compound & space group & functional & remark & average volume per atom [Å3/atom] & experiment \\
\hline
spinel MgIn2O4 & - & SevenNet-0+D3(BJ) (machine-learned potential) & - & 13.0 & - \\
Sr2SnSbP2 & P4mm & PET-OMat-S (machine-learned potential) & - & 29.3 & - \\
TiVO4 & Pc & PBE & - & 10.4 & - \\
monoclinic In9Al2GaAs12 & Cm & PBE+D3(BJ) & doubtful: the cell isn't fully relaxed & 27.3 & - \\
tetragonal Ni2Au3Al3 & P4mm & PET-OMat-S (machine-learned potential) & - & 14.9 & - \\
cubic BaTiO3 & Pm-3m & vdW-DF2 & - & 13.8 & volume = 12.86 Å³/atom (diffraction) \\
rhombohedral TaNb2N3 & R32 & PBEsol & - & 10.6 & - \\
triclinic LaB2O4Cl & P-1 & AM05 & - & 13.4 & volume = 13.53 Å³/atom (diffraction) \\